Simulation summary

At the PBEsol0 level, In2GaAlSb3As [P1, no. 1] (+2% biaxial strain in the (001) plane) shows a theoretical E_gap of 1.3 eV. At the HSE level, hexagonal ZnTe [P63mc, no. 186] (+3% biaxial strain in the (11-20) plane) shows a theoretical E_gap of 1.8 eV. As measured, ZnTe (P63mc) has a band gap of 2.3 eV (nanostructure, micro-photoluminescence of single nanowires at room temperature). According to HSE, RuPdGa2 [P4/mmm, no. 123] has a theoretical E_gap of 0.0 eV. According to vdW-DF, Mg2NbPd3 [P4/mmm, no. 123] (+1% biaxial strain in the (100) plane) has a theoretical E_gap of 0.0 eV.